| compound | symmetry | case | functional | remark | result | experimental value |
|---|---|---|---|---|---|---|
| MgTi2Nb | P4/mmm, tetragonal | Hf_Ti, substitution level 1/16 | DFT (r2SCAN) | - | a-axis length 3.320 angstrom; cell parameter along the c axis 6.818 angstrom; mean distance between the dopant and its 13 nearest neighbours 3.076 angstrom; lattice volume change on a per-atom basis 0.895 % | - |
| YSiTe3 | P-31m, trigonal | - | r2SCAN+D3(BJ) | - | a-axis length 7.255 angstrom; cell parameter along the c axis 7.298 angstrom | - |
| fct CoPt | - | Ir_Pt, with 6.25% iridium | DFT-PBEsol | - | a-axis length 2.656 angstrom; cell parameter along the c axis 3.664 angstrom; mean distance between the dopant and its 12 nearest neighbours 2.618 angstrom; lattice volume change on a per-atom basis -0.155 % | - |
| BaFe2B2O7 | R32 | Ru substituting for Fe, 1 in 6 | DFT-PBEsol | not the ground state | a-axis length 5.125 angstrom; cell parameter along the c axis 25.48 angstrom; mean distance between the dopant and its 4 nearest neighbours 1.923 angstrom; lattice volume change on a per-atom basis -1.107 % | - |
| Mg4Au3Bi | R-3m | - | DFT (r2SCAN) | - | a-axis length 4.650 angstrom; cell parameter along the c axis 25.83 angstrom | - |
| BiNbO4 (bismuth niobate) | P-1, triclinic | Pt_Bi (7-fold site), with 12.5% platinum | hybrid DFT (HSE06) | - | a-axis length 5.548 angstrom; unit-cell parameter b 7.698 angstrom; cell parameter along the c axis 7.975 angstrom; lattice volume change on a per-atom basis 0.769 % | - |
| reidite (zirconium orthosilicate) | - | La_Zr, substitution level 1/4 | DFT (r2SCAN) | - | a-axis length 4.798 angstrom; cell parameter along the c axis 10.97 angstrom; mean distance between the dopant and its 8 nearest neighbours 2.429 angstrom; lattice volume change on a per-atom basis 6.757 % | - |
| TiCo6Si6 | P-31m, trigonal | - | DFT-PBEsol | - | a-axis length 4.806 angstrom; cell parameter along the c axis 7.403 angstrom | - |
| ordered Hf0.375Ti0.625N | R-3m, rhombohedral | O_N (site 3 of 4), with 12.5% oxygen | DFT (r2SCAN) | - | a-axis length 3.074 angstrom; cell parameter along the c axis 60.60 angstrom; mean distance between the dopant and its 6 nearest neighbours 2.268 angstrom; lattice volume change on a per-atom basis 0.298 % | - |
| W2Mo | C2/m, monoclinic | - | DFT (r2SCAN) | - | a-axis length 4.468 angstrom; unit-cell parameter b 13.43 angstrom; cell parameter along the c axis 3.164 angstrom | - |
| KSb | P21/c, monoclinic | - | DFT-PBEsol | - | a-axis length 7.135 angstrom; unit-cell parameter b 6.961 angstrom; cell parameter along the c axis 13.32 angstrom | a = 7.156, b = 6.917, c = 13.355 Å (diffraction, on the paper's own axes) |
| Pd7ZnSb2As2 | C2/m, monoclinic | - | DFT-PBEsol | - | a-axis length 5.437 angstrom; unit-cell parameter b 5.435 angstrom; cell parameter along the c axis 15.17 angstrom | - |